Computed values

Ca2 In1 (1 1 2) surface (Pnma, No. 62) by DFT (PBEsol) => electron work function 3.08 eV
B4 Th1 (2 0 1) surface (P4/mbm, No. 127) by DFT (r2SCAN) => electron work function 3.17 eV
C2 O1 Zr6 (1 0 2) surface (Pnnm, No. 58) by DFT (r2SCAN) => electron work function 3.16 eV
L21 Fe2TiGa (3 1 1) surface by DFT (r2SCAN) => electron work function 3.82 eV
Pr2 Sc1 Si2 (3 1 0) surface (P4/mbm, No. 127) by DFT (r2SCAN) => electron work function 3.31 eV
D0a NbPt3 (1 0 0) surface by DFT (PBEsol) => electron work function 5.14 eV
Lu1 Os1 Tm1 (1 0 0) surface (Pnma, No. 62) by DFT (r2SCAN) => electron work function 3.06 eV
Fe1 Ir1 Zr1 (0 3 1) surface (Imma, No. 74) by DFT (r2SCAN) => electron work function 3.98 eV
Ge1 Te1 Th1 (0 0 1) surface (I4/mmm, No. 139) by r2SCAN+rVV10 => electron work function 4.94 eV
Ag3In (Fm-3m), (110) surface by DFT (r2SCAN) => electron work function 4.41 eV
Cr2 Ga1 N1 (10-12) surface (P63/mmc, No. 194) by DFT (r2SCAN) => electron work function 4.05 eV
Sc2 Si4 W3 (0 1 0) surface (Pnma, No. 62) by DFT (r2SCAN) => electron work function 4.46 eV
Co5 Ga6 (1 0 0) surface (Immm, No. 71), nonmagnetic calculation by DFT (PBEsol) => electron work function 4.85 eV
BaRhSn (P4/nmm), (001) surface by DFT (r2SCAN) => electron work function 1.67 eV
Ag3 Ba1 Zn2 (1 1 0) surface (Cmcm, No. 63) by r2SCAN+rVV10 => electron work function 3.05 eV
Ba1 Cu1 Sb2 (1 0 3) surface (P4/nmm, No. 129) by r2SCAN+rVV10 => electron work function 3.92 eV
Ir2 Sn1 Tb2 (1 1 -3) surface (C2/c, No. 15) by DFT (r2SCAN) => electron work function 3.75 eV
Mg1 Ru3 V2 (10-11) surface (P-3m1, No. 164) by DFT (r2SCAN) => electron work function 4.02 eV
In1 N1 Sc2 (10-12) surface (P63/mmc, No. 194) by DFT (PBEsol) => electron work function 3.23 eV
In1 Ir2 Sc1 (1 1 0) surface (P4/mmm, No. 123) by DFT (r2SCAN) => electron work function 4.29 eV
Ir1 La5 Pb2 (2 0 1) surface (Pbam, No. 55) by r2SCAN+rVV10 => electron work function 3.15 eV
NbSe2 (P63/mmc), (0001) surface by vdW-DF3-opt2 => electron work function 5.81 eV [expt.: NbSe2 (P63/mmc): work function 5.9 eV]
C4 Hf5 O1 (0 0 1) surface (I4/m, No. 87) by DFT (r2SCAN) => electron work function 2.99 eV
Mg1 Pt2 Ti1 (3 3 1) surface (Fm-3m, No. 225) by DFT (r2SCAN) => electron work function 4.13 eV
Sn5S7 (C2/m), (20-1) surface by r2SCAN+rVV10 => electron work function 4.42 eV
Cu9 Si2 Sr1 (2 1 0) surface (I41/amd, No. 141) by DFT (r2SCAN) => electron work function 4.02 eV
Ru2 Sc1 Ta1 (1 1 0) surface (Fm-3m, No. 225) by r2SCAN+rVV10 => electron work function 4.37 eV
Ca3 Pt2 Si2 (1 1 0) surface (Pbcm, No. 57) by DFT (r2SCAN) => electron work function 3.11 eV
Pb1 Pt1 Te1 (1 0 0) surface (P213, No. 198) by DFT (r2SCAN) => electron work function 4.45 eV
Pd1 Sr1 Tl2 (1 3 0) surface (Cmcm, No. 63) by DFT (r2SCAN) => electron work function 3.47 eV
As4 Sc5 Te1 (1 0 5) surface (Immm, No. 71) by r2SCAN+rVV10 => electron work function 3.83 eV
La2Au3Ge (Fmmm), (110) surface by DFT (r2SCAN) => electron work function 3.42 eV